Calculated properties

Formula & Space group & System & Functional & Remark & Result & expt. \\
\hline
rock-salt HfN & Fm-3m & at 2 GPa & PBE & - & theoretical band gap 0.00 eV & HfN (Fm-3m) at ambient pressure: band gap = 0 eV (a metal, no gap) \\
CrNbN2 & P4/mmm, tetragonal & ferromagnetic configuration & PBEsol & - & net moment 0.56 μB per atom & - \\
ordered Si0.5Sn0.5 & Pm-3m, cubic & - & optB88-vdW & - & density of states within about 0.2 eV of the Fermi level 0.565 states/eV per atom; mean Fermi velocity 13.19 10⁵ m/s & - \\
GeSSe & P3m1, trigonal & - & r²SCAN+rVV10 & - & energy of formation -0.24 eV per atom & - \\
Nb2Se5 & P2/m, monoclinic & under an applied pressure of 2 GPa & LDA & doubtful: it includes the strain energy of another functional's geometry & enthalpy relative to the I4/mmm structure -321.6 meV/atom & - \\
elpasolite Cs2LiLaCl6 & Fm-3m & at 1 GPa & PBEsol+D3(BJ) & without LO-TO splitting & top optical phonon 330 cm⁻¹ & - \\
SiWO5 & I4mm, tetragonal & - & r2SCAN & - & energy of formation -2.34 eV per atom & - \\
MoO3-II & - & - & PBE0@PBE & - & theoretical smallest direct gap 4.961 eV & MoO3 (orthorhombic alpha-MoO3, Pnma): smallest direct gap = 3.2 eV (nanostructure, diffuse reflectance spectroscopy) \\
AuCuSn8 & C222, orthorhombic & -0.8% [010] uniaxial strain & PBE & - & lattice constant a 6.568 Å; lattice constant b 11.73 Å; lattice constant c 6.604 Å; density 7.897 g/cm³; mean distance to the nearest neighbour 2.821 Å; shortest distance from Sn to its first shell of neighbours 2.808 Å & - \\
AuAlOSe & Pmm2, orthorhombic & - & PBE+D3(BJ) & - & volume 17.2 Å³ per atom & - \\
ordered WS1.25Se0.75 & P3m1, trigonal & ε_biax = -1.5% in the (0001) plane, all other strains zero & vdW-DF-cx & - & theoretical band gap 0.72 eV & - \\
RuNi2Ge6 & P-3m1, trigonal & - & LDA & without LO-TO splitting & top optical phonon 232 cm⁻¹ & - \\
TlAlSSe & P4/mmm & - & PBE & - & volume 23.2 Å³ per atom & - \\
Na2NbNO6 & R32, rhombohedral & under an applied pressure of 10 GPa & HSE06@PBE & - & theoretical smallest direct gap 3.578 eV & - \\
NbReS2Se2 & P-6m2, hexagonal & - & PBE+D3(BJ) & - & density of states within about 0.2 eV of the Fermi level 0.741 states/eV per atom & - \\
NaCl-type InAs & - & - & PBEsol & - & density of states within about 0.2 eV of the Fermi level 0.565 states/eV per atom; mean Fermi velocity 8.501 10⁵ m/s; shear modulus (Hill average) 28.42 GPa; Young's modulus (Hill average) 75.37 GPa; energy relative to the zinc blende structure 134.1 meV/atom; Poisson's ratio (Hill average) 0.326 & InAs (F-43m): Young's modulus = 76 GPa (polycrystal), Poisson's ratio = 0.282 (isotropic average of measured elastic constants); InAs (zincblende, F-43m): shear modulus = 31.4 GPa (isotropic polycrystal average) \\
Fe2CoPd & P4/mmm, tetragonal & - & LDA & - & net moment 1.87 μB per atom & - \\
In2GaAlO6 & P-6m2, hexagonal & under an applied pressure of 6 GPa & HSE06@PBE & - & theoretical band gap 3.42 eV & - \\
MnZnPCl & - & 2D slab & PET-OMat-S (machine-learned potential) & not the ground state & energy of formation -0.43 eV per atom & - \\
HfTiV2O8 & Pm & -3% biaxial strain in the (001) plane, other dimensions held & PBEsol & - & net moment 0.17 μB per atom & - \\
Li3Ag3Sn2 & R3m, rhombohedral & uniaxial strain ∥ [1-100]: +1%, transverse dimensions constant & rSCAN & - & density of states within about 0.2 eV of the Fermi level 0.245 states/eV per atom & - \\
TiBiFe2O6 & R3, rhombohedral & - & SevenNet-l3i5 (machine-learned potential) & - & volume 12.2 Å³ per atom & - \\
GeCSi6 & Cm & -1.2% biaxial strain in the (100) plane & PBEsol & - & volume 17.7 Å³ per atom & - \\
Sn3P4 & P6_3/m, hexagonal & - & PBEsol & - & lowest optical phonon at the zone centre (negative if imaginary) -150.2 cm⁻¹ & - \\
Sc5InAlN7 & Cm, monoclinic & -2.4% (001) biaxial strain & r2SCAN & - & volume 10.8 Å³ per atom & - \\
Pt4GeSi & P-6m2 & - & PBEsol & - & density 16.31 g/cm³; mean distance to the nearest neighbour 2.528 Å; lattice constant a 4.134 Å; lattice constant c 6.062 Å; mean distance from the Pt site to its first shell of neighbours 2.807 Å & - \\
Sc2VIr5C2 & P4/mbm, tetragonal & - & PBE & - & volume 13.5 Å³ per atom & - \\
ZnTlGaO4 & R3m & - & PBE0 & - & theoretical smallest direct gap 2.439 eV & - \\
PtNiSi2 & Pmn2_1, orthorhombic & +0.75% [010] uniaxial strain & PBE & - & longest distance from Ni to its first shell of neighbours 2.833 Å; mean transverse strain -0.274 % & - \\
ZrMoN2 & P-3m1 & - & PBEsol & - & energy of formation -1.05 eV per atom & - \\
Rb4PtPdF12 & R-3m & -1.6% biaxial strain in the (0001) plane & rev-vdW-DF2 & - & volume 17.1 Å³ per atom & - \\
InAlNSb & P3m1, trigonal & - & PBEsol & - & density 5.394 g/cm³; mean distance to the nearest neighbour 2.156 Å; lattice constant a 3.878 Å; lattice constant c 6.560 Å; mean distance from the N site to its 4 nearest neighbours 2.194 Å & - \\